First-principles data

Task: estimate the r2SCAN result for rutile ruthenium(IV) oxide (+2% biaxial strain in the (110) plane).
Answer: lattice constant a 4.504 Å, lattice constant c 3.170 Å, density 6.877 g/cm³, mean distance to the nearest neighbour 1.951 Å, shortest distance from O to its first shell of neighbours 1.926 Å and longest distance from O to its first shell of neighbours 2.022 Å
Measurements on unstrained RuO2 (tetragonal, P42/mnm) find a = 4.51, c = 3.11 Å and a density of 6970 kg/m³ (298 K).

Q: What does AFQMC give for KBaAs (No. 216)?
A: The volume is 39.1 Å³/atom.

Q: What does PBEsol give for Ga3AlN2Sb2 (R3m)?
A: The calculated band gap is 0.00 eV.

Task: estimate the rev-vdW-DF2 result for HfTi2Zn (No. 123).
Answer: density of states within about 0.2 eV of the Fermi level 1.167 states/eV per atom and mean Fermi velocity 2.425 10⁵ m/s

Q: What does r²SCAN+rVV10 give for gallium(II) selenide (No. 194) (started as NiAs type) (remark: doubtful: it includes the strain energy of another functional's geometry)?
A: The energy relative to the P63/mmc structure is 289.2 meV/atom.

Q: What does HSE06 give for α-B (R-3m) (+2.25% uniaxial strain along [11-20], other dimensions held)?
A: The calculated smallest direct gap is 2.758 eV.
In the lab, B (amorphous) shows a smallest direct gap of 2.08 eV (298 K, onset of direct absorption, tentative assignment, 0.37 um film, optical absorption).

Task: estimate the HSE06 result for CuGaSeTe (No. 24) (+2.4% biaxial strain in the (100) plane, other dimensions held).
Answer: calculated band gap 1.03 eV
Experimentally, CuGaSeTe (I-42d) has a band gap of 1.4 eV (film, optical transmittance and reflectance).

Task: estimate the PBEsol result for TiPtAl2 (No. 225) (remark: without LO-TO splitting).
Answer: top optical phonon 327 cm-1